Calculated properties

rhombohedral Ga$_6$GeLa$_3$Si$_5$ (No. 146) was studied in DFT-r2SCAN, where its mean atomic volume equals 22 Å^3/atom.
Within DFT-r2SCAN, monoclinic Ag$_2$GeHgSTe$_3$ (No. 8) is found to have an a-axis lattice constant of 8.903 angstrom, a cell length b of 8.816 angstrom and a cell parameter along the c axis of 7.468 angstrom.
Within DFT-r2SCAN, Si$_\text{V}$ (12-fold site) in tetragonal Se$_4$V$_5$ (No. 87) (substituted fraction x = 1/15) is found to have a DOS within ~0.4 eV of E$_F$ of 0.550 states/eV per atom.
Within DFT-PBEsol, a (0001)-oriented rhombohedral Ag$_4$Al$_2$Mg surface (No. 166) (slab thickness = 20.8 Å) is found to have a DOS within ~0.2 eV of E$_F$ of 0.271 states/eV per atom.
Within DFT-HSE06, rhombohedral Cl$_2$CoO$_8$ (No. 148) is found to have a largest single-site spin moment (m$_{max}$) of 2.720 μ_B.
Within DFT-r2SCAN, a (100)-oriented tetragonal AgCl$_3$Na$_2$ surface (No. 139) (slab thickness = 7.8 Å) is found to have an EA of 2.5 eV.
orthorhombic Br$_5$CsMgRb$_2$ (No. 71) was studied in optB88-vdW, where its theoretical largest spacing between adjacent energy levels near the Fermi level equals 3.707 eV and its theoretical HOMO-LUMO gap equals 3.707 eV.
Vac$_\text{N}$ (q = 0) (next to 5 Ti and 1 V) in monoclinic C$_3$N$_3$Ti$_5$V (No. 6) (supercell size: 24 atoms) was studied in HSEsol, where its DOS within ~0.4 eV of E$_F$ equals 0.277 states/eV per atom.
Ca2IrRh3 (R-3m) was studied in DFT (LDA), where its DOS within ~0.4 eV of E$_F$ equals 1.121 states/eV per atom.
Within DFT-PBEsol, Hf$_\text{Sc}$ in tetragonal Rh$_2$ScZr (No. 123) (substituted fraction x = 1/8) is found to have a DOS within ~0.4 eV of E$_F$ of 0.767 states/eV per atom.
orthorhombic Ba$_2$CdSb$_2$ (No. 36) was studied in DFT-HSE06, where its heat of formation equals -1.0 eV per atom.
W$_\text{Mo}$ in rhombohedral CoMo$_2$RuTa$_4$ (No. 166) (substituted fraction x = 1/8) was studied in DFT-r2SCAN, where its a-axis lattice constant equals 4.479 angstrom, its cell parameter along the c axis equals 21.95 angstrom, its doped-site bond distance d$_{avg}$, averaged over the 8 nearest neighbours equals 2.747 angstrom and its change in cell volume per atom equals 0.094 %.
monoclinic Cd$_3$MgY$_2$Zn (No. 8) was studied in DFT-r2SCAN, where its heat of formation equals -0.3 eV per atom.
A neutral H interstitial in CaYIr4 (F-43m) (24-atom cell, from the pure elements) was studied in r2SCAN+SOC (remark: doubtful: it includes the strain energy of another functional's geometry), where its E$_{form}$ equals 0.3 eV.
a (100)-oriented monoclinic In$_2$SSe surface (No. 10) (slab thickness = 18.5 Å) was studied in DFT-HSE06 (remark: doubtful: it includes the strain energy of another functional's geometry), where its surface energy per unit area equals 0.8 J m⁻².
a (100)-oriented orthorhombic AgAu$_5$ surface (No. 65) (slab thickness = 12.4 Å) was studied in r2SCAN+D3(BJ), where its vacuum work function equals 4.9 eV.
Ga$_\text{Mg}$ in tetragonal Cu$_2$MgZn$_4$ (No. 139) (substituted fraction x = 1/4) was studied in DFT-PBEsol, where its substitution energy equals 0.7 eV.
Lu$_\text{Ta}$ in WC-type tantalum nitride (substituted fraction x = 1/18) was studied in DFT-HSE06, where its DOS within ~0.4 eV of E$_F$ equals 0.208 states/eV per atom.
As measured, undoped AgInO2 (R-3m) has an optical gap of 1.9 eV (optical onset). Within DFT-r2SCAN, As substituting for In in delafossite AgInO2 (R-3m) (1 in 7) is found to have a theoretical largest spacing between adjacent energy levels near the Fermi level of 1.232 eV and a theoretical HOMO-LUMO gap of 1.232 eV.
Within DFT-PBEsol, Cr$_\text{Nb}$ (site 2 of 3) in tetragonal Nb$_7$Ti (No. 139) (substituted fraction x = 1/28) is found to have a DOS within ~0.4 eV of E$_F$ of 1.462 states/eV per atom.
Bi substituting for Al in Ta3AlC2 (P63/mmc) (1 in 8) was studied in SCAN+rVV10, where its DOS within ~0.4 eV of E$_F$ equals 0.252 states/eV per atom.
monoclinic Co$_4$CuFePdPt$_5$ (No. 6) was studied in DFT-PBEsol, where its DOS within ~0.4 eV of E$_F$ equals 1.053 states/eV per atom, its spin polarization ratio near the Fermi energy equals -52.59 %, its largest single-site spin moment (m$_{max}$) equals 2.952 μ_B and its enthalpy of mixing ΔH$_{mix}$ from the Pmm2 end members FeCo$_4$Pt$_6$Cu and FeCo$_4$Pd$_6$Cu equals -4.925 meV atom⁻¹.
Within PET-OMAD-S (machine-learned potential), Ta$_\text{Ca}$ in tetragonal CaGe$_2$Rh$_2$Sr (No. 99) (substituted fraction x = 1/4) is found to have a substitution energy of 2.1 eV.
The (010) surface of NaMn3O6 (C2/m) (8.4 Å film) was studied in SOGGA, where its total magnetic moment per atom equals 1.0 μ_B/atom.